Computed values

* AgHg2InSe2S2 (Cm): optB88-vdW volume 27.6 Å³/atom
* RuAl (P4/mmm, No. 123): MACE-MPA-0 (machine-learned potential) volume 13.6 Å³/atom; vs measured: RuAl (Pm-3m): volume = 13.39 Å³/atom (diffraction)
* V<sub>2</sub>TaSn (Cmcm, No. 63): r²SCAN volume 16.2 Å³/atom
* chalcopyrite MgSiSb<sub>2</sub>: AM05 volume 30.2 Å³/atom
* Co7In (Fm-3m): PBEsol volume 11.5 Å³/atom
* ReNi<sub>2</sub> (Cmcm, No. 63): PBEsol volume 11.7 Å³/atom
* Zr<sub>5</sub>Sn (Cmmm, No. 65): HSE06 volume 22.7 Å³/atom
* Li<sub>3</sub>TaSe<sub>2</sub>Te<sub>2</sub> (Cmm2, No. 35): r2SCAN+D3(BJ) volume 31.6 Å³/atom
* LuOs<sub>2</sub>Si<sub>2</sub> (I4/mmm, No. 139): optB88-vdW volume 16.5 Å³/atom
* PtSiS (Pca21): PET-MAD-S 1.6 (machine-learned potential) volume 16.4 Å³/atom
* LaPtAs (P-6m2, No. 187): vdW-DF2 volume 25.0 Å³/atom
* ordered ZnS<sub>0.25</sub>Se<sub>0.5</sub>Te<sub>0.25</sub> (Amm2, No. 38): PET-OMat-S+D3(BJ) (machine-learned potential) volume 23.2 Å³/atom
* YZrIr2Al (I-4m2), -1.2% uniaxial strain along [001]: HSEsol+SOC volume 19.3 Å³/atom
* ordered Mo<sub>0.5</sub>W<sub>0.5</sub>Au<sub>4</sub> (Cmmm, No. 65): EAM (force field) volume 17.2 Å³/atom
* YInTe<sub>2</sub> (Amm2, No. 38): MS-PBEl volume 29.0 Å³/atom
* Rb<sub>2</sub>NaAgTiSe<sub>4</sub> (C222, No. 21), P = 4 GPa: r2SCAN+D3(BJ)-ATM volume 26.7 Å³/atom
* Co4Pt2Ni2AlSi3 (Fmm2): PBEsol volume 13.0 Å³/atom
* Sr<sub>2</sub>Ag (Pnnm, No. 58): r²SCAN volume 43.6 Å³/atom
* ordered SrMgSi<sub>0.5</sub>Ge<sub>0.5</sub> (P4mm, No. 99): r²SCAN volume 26.0 Å³/atom
* BaAg<sub>2</sub>Sn<sub>2</sub> (I4/mmm, No. 139), (100) biaxial strain, ε = -0.75%: TM volume 25.8 Å³/atom; vs measured: unstrained BaAg2Sn2 (I4/mmm): volume = 26.26 Å³/atom (diffraction)
* Au (Im-3m): LDA volume 16.6 Å³/atom; vs measured: Au (Fm-3m): volume = 16.96 Å³/atom (diffraction)
* CaSn<sub>2</sub>S<sub>3</sub> (I4/mmm, No. 139): PET-OMAD-S (machine-learned potential) volume 23.4 Å³/atom
* Hf4N (Pm-3m): SCAN volume 17.6 Å³/atom
* ZrPd<sub>2</sub>P<sub>2</sub> (P-3m1, No. 164): PET-OMat-S (machine-learned potential) volume 16.8 Å³/atom